Calculated properties

According to r2SCAN meta-GGA, TiZr₂N₃ (P2₁/m) (+2% isotropic strain within the (010) plane) has a calculated band gap of 0.0 eV. According to GGA-PBE, Pd₃Fe₂Mn (P4/mmm) (shear strain of +4.5% between the [001] and [100] directions) has a near-Fermi-level density of states (DOS, window half-width ≈ 0.2 eV) of 0.725 states/eV per atom, a spin polarization near E_F of -61.70 %, a highest spin magnetic moment among all atomic sites of 3.796 μ_B, a strain energy E_s of 7.981 meV/atom and a σ_shear of 3.993 GPa. According to SevenNet-0+D3(BJ) (machine-learned potential), yttrium orthoaluminate (I4/mcm) has an atomic volume of 10 A^3/atom. As measured, YAlO3 (P63/mmc) has a volume of 12.34 Å³/atom (diffraction). At the DFT-LDA level, sodium iodide (Fm3̄m) (under 3 GPa pressure) shows an atomic volume of 27 A^3/atom. In experiments on NaI (Fm-3m) at ambient pressure, the volume is 33.90 Å³/atom (diffraction). At the HSE06@PBE level, germanium carbide (P6₃/mmc) shows a calculated band gap of 1.6 eV. At the GGA-PBE level, γ-TiCu (P4/nmm) (-0.8% uniaxial strain along [100]) shows a unit-cell parameter c of 5.943 angstrom, a volumetric mass density of 6.402 g/cm^3, a mean NN distance of 2.606 angstrom, a shortest Ti–X distance (X in the first shell) of 2.644 angstrom, a first-shell Ti bond distance (max.) of 3.170 angstrom and an average Poisson strain of 0.294 %. As measured, unstrained TiCu (amorphous) has a density of 6.25 g/cm³. As measured, unstrained TiCu (γ, B11, P4/nmm) has a = 3.12, c = 5.9 Å. According to RPBE, InBAsSb (R3m) (under 1 GPa pressure) has a near-Fermi-level density of states (DOS, window half-width ≈ 0.2 eV) of 0.392 states/eV per atom. At the GGA-PBEsol level, RhRu₂YSi₂ (Cmmm) (shear strain of +3.38% between the [100] and [001] directions) shows a calculated band gap of 0.0 eV. At the revPBE level, Al₈Rh₂PtRu (C2/m) shows a calculated band gap of 0.0 eV. At the HSE06@PBE level, a freestanding sheet of Mo₄Se₇S (-1% in-plane biaxial strain) shows a calculated smallest direct gap of 2.030 eV. According to DFT-LDA, BiY₂O₂ (I4/mmm) (+1.5% isotropic strain within the (001) plane) has a strain energy E_s of 5.337 meV/atom and an average in-plane normal stress (+ tensile, − compressive) of 2.938 GPa. At the PET-OMat-S (machine-learned potential) level, LiSbS₂ (Pmmm) shows a formation enthalpy of -0.4 eV per atom.